Computed values

Task: estimate the PBEsol+SOC result for Gd3ScO (Pm-3m) (at 1.5 GPa) (remark: not the ground state).
Answer: DOS near EF (about ±0.2 eV) 1.011 states/eV per atom, maximum local spin moment 6.812 μ_B and largest absolute orbital contribution to an atom's magnetic moment 0.053 μ_B

Q: What does r²SCAN+rVV10 give for AgBPbO₄ (I-4)?
A: The DOS near EF (about ±0.2 eV) is 0.274 states/eV per atom.

Q: What does LDA give for Ag₄PdCa (F-43m) (+1% (111) biaxial strain, out-of-plane dimension fixed)?
A: The DOS near EF (about ±0.2 eV) is 0.276 states/eV per atom.

Task: estimate the r2SCAN result for MgCa₃O (Pm-3m).
Answer: DOS near EF (about ±0.2 eV) 0.518 states/eV per atom

Q: What does HSE06 give for RuSc₂Mg (P4/mmm) (at the lattice parameters of MgSc₂Zr)?
A: The DOS near EF (about ±0.2 eV) is 0.306 states/eV per atom and the mean magnitude of the group velocity on the Fermi surface is 5.093 10⁵ m/s.

Task: estimate the AM05 result for CsCl-type iron monoaluminide.
Answer: DOS near EF (about ±0.2 eV) 1.112 states/eV per atom, mean magnitude of the group velocity on the Fermi surface 3.128 10⁵ m/s, spin polarization P close to the Fermi level -72.29 % and maximum local spin moment 0.719 μ_B
When FeAl (Pm-3m) is measured, the ordered moment is 0 μB (for Fe).

Q: What does AM05 give for Sn₂VTa (I4mm) (at 1 gigapascals)?
A: The DOS near EF (about ±0.2 eV) is 0.829 states/eV per atom and the mean magnitude of the group velocity on the Fermi surface is 3.210 10⁵ m/s.

Task: estimate the HSE06 result for VTiNbSi₆ (Fmm2).
Answer: DOS near EF (about ±0.2 eV) 0.340 states/eV per atom

Q: What does PBEsol give for GaCa₃O (Pm-3m) (-1.6% equibiaxial strain in (001))?
A: The DOS near EF (about ±0.2 eV) is 0.704 states/eV per atom.

Q: What does PBEsol give for CuTi₄ (I4/m)?
A: The DOS near EF (about ±0.2 eV) is 1.493 states/eV per atom.

Task: estimate the r²SCAN+rVV10 result for YCoAl5 (P4/mmm).
Answer: DOS near EF (about ±0.2 eV) 0.258 states/eV per atom

Task: estimate the r2SCAN result for PdTi₂B₂ (Cmmm).
Answer: DOS near EF (about ±0.2 eV) 0.522 states/eV per atom